Task: estimate the DFT (r2SCAN) result for ordered Sc₀.₆Al₀.₂Ga₀.₂N (Imm2) (biaxially strained by +2.25% in the (010) plane).
Answer: V/N 10.7 Å^3/atom

Q: What does DFT (PBE) give for Hf₃Nb₃CN₅ (P2/m)?
A: The V/N is 11.5 Å^3/atom.

Q: What does DFT (PBEsol) give for MoCrSi2 (P21)?
A: The V/N is 13.1 Å^3/atom.

Q: What does MACE-MPA-0 (machine-learned potential) give for Ni4SiGe (P-6m2)?
A: The V/N is 11.4 Å^3/atom.

Task: estimate the PET-OMat-S (machine-learned potential) result for CdSnSeTe (R3m).
Answer: V/N 28.6 Å^3/atom

Task: estimate the DFT (PBEsol) result for Sr₂ZrRuO₆ (Amm2) (at p = 2 GPa).
Answer: V/N 12.9 Å^3/atom

Task: estimate the DFT (LDA) result for Zn7S4Se3 (R3m) (R3m order with 43% unlike pairs).
Answer: V/N 20.0 Å^3/atom

Task: estimate the MACE-MPA-0 (machine-learned potential) result for Bi (Im-3m).
Answer: V/N 31.4 Å^3/atom
As measured, Bi (R-3m) has a volume of 35.38 Å³/atom (diffraction).

Task: estimate the DFT (PBE) result for Ta₃Mo₂C₅ (Immm) (biaxially strained by +1% in the (100) plane).
Answer: V/N 11.1 Å^3/atom

Q: What does DFT (PBE) give for ordered InAs₀.₅Sb₀.₅ (P4̄m2)?
A: The V/N is 33.0 Å^3/atom.

Q: What does DFT (PBEsol) give for PbSnS2 (R-3m)?
A: The V/N is 24.7 Å^3/atom.

Task: estimate the DFT (PBE) result for Ni3AuGe6 (R-3m).
Answer: V/N 16.2 Å^3/atom

Q: What does PET-OMat-S (machine-learned potential) give for Fe₂PtNi₉ (P4/mmm)?
A: The V/N is 11.4 Å^3/atom.

Q: What does SevenNet-l3i5+D3(BJ) (machine-learned potential) give for clinopyroxene MgGeO3 (C2/c) (+1.5% uniaxial strain along [001])?
A: The V/N is 11.1 Å^3/atom.
Measurements on unstrained MgGeO3 (C2/c) find a volume of 10.88 Å³/atom (293 K, diffraction).

Q: What does EAM (force field) give for AgCuAl₃ (Cm) (uniaxial [100] strain of +1.6%) (remark: doubtful: it relaxed to a cell whose proportions differ from the given one's by over 8%)?
A: The V/N is 15.9 Å^3/atom.

Q: What does PET-MAD-S 1.6+D3(BJ) (machine-learned potential) give for zinc-blende CdS (F-43m) (+0.75% biaxial strain in the (111) plane)?
A: The V/N is 25.2 Å^3/atom.
Measurements on unstrained CdS (F-43m) find a volume of 24.81 Å³/atom (diffraction).

Task: estimate the PET-MAD-S 1.6 (machine-learned potential) result for ReBiO₄ (Cmcm).
Answer: V/N 13.2 Å^3/atom
As measured, it has a volume of 13.20 Å³/atom (diffraction).

Task: estimate the DFT (PBE) result for ordered Ge₀.₅SiSn₀.₅C (Imm2).
Answer: V/N 15.4 Å^3/atom

Task: estimate the EAM (force field) result for FeCo₂Ni₃ (P2/m).
Answer: V/N 11.1 Å^3/atom

Q: What does DFT (PBEsol) give for Pb₂ZrTaO₆ (P4/mmm) (at p = 12 GPa)?
A: The V/N is 13.0 Å^3/atom.

Task: estimate the SevenNet-0 (machine-learned potential) result for EuPbSeTe (R3m) (biaxially strained by +0.75% in the (0001) plane).
Answer: V/N 33.1 Å^3/atom

Q: What does DFT (PBE) give for chalcopyrite CuGaTe2 (I-42d)?
A: The V/N is 28.3 Å^3/atom.

Q: What does PBE+D3(BJ) give for CdI2-type MgI2 (P-3m1)?
A: The V/N is 33.5 Å^3/atom.
As measured, MgI2 (P-3m1) has a volume of 34.18 Å³/atom (150 K, diffraction).

Q: What does PET-MAD-S 1.6 (machine-learned potential) give for CdTiPAs (R3m) (biaxially strained by +2% in the (0001) plane)?
A: The V/N is 25.0 Å^3/atom.

Q: What does PBE+D3(BJ) give for ordered W₀.₅Mo₀.₅S₀.₅TeSe₀.₅ (Pmn2₁) (biaxially strained by +1.2% in the (010) plane)?
A: The V/N is 21.7 Å^3/atom.

Q: What does DFT (r2SCAN) give for L10 PtMn?
A: The V/N is 14.8 Å^3/atom.
Experimentally, it has a volume of 13.79 Å³/atom (diffraction).

Q: What does SevenNet-l3i5 (machine-learned potential) give for niobium disilicide (NbSi₂) (Cmcm)?
A: The V/N is 15.2 Å^3/atom.
In experiments on NbSi2 (P6222), the volume is 14.60 Å³/atom (diffraction).

Q: What does PET-MAD-S 1.6 (machine-learned potential) give for tetragonal perovskite strontium hafnate?
A: The V/N is 13.7 Å^3/atom.

Q: What does DFT (PBEsol) give for Na₂PtH₄ (I4/mmm) (biaxially strained by -3% in the (100) plane)?
A: The V/N is 12.2 Å^3/atom.
Experimentally, unstrained Na2PtH4 (I4/mmm) has a volume of 13.49 Å³/atom (diffraction).

Task: estimate the DFT (PBEsol) result for LuAl5 (P6/mmm).
Answer: V/N 18.5 Å^3/atom

Task: estimate the DFT (PBEsol) result for cubic lanthanum aluminum oxide (biaxially strained by +3% in the (110) plane).
Answer: V/N 11.2 Å^3/atom
When unstrained LaAlO3 (Pm-3m) is measured, the volume is 11.11 Å³/atom (diffraction).

Q: What does PET-OMAD-S (machine-learned potential) give for TaCo3 (R-3m) (-1.2% biaxial strain in the (0001) plane)?
A: The V/N is 11.3 Å^3/atom.
In experiments on unstrained TaCo3 (R-3m), the volume is 12.21 Å³/atom (diffraction).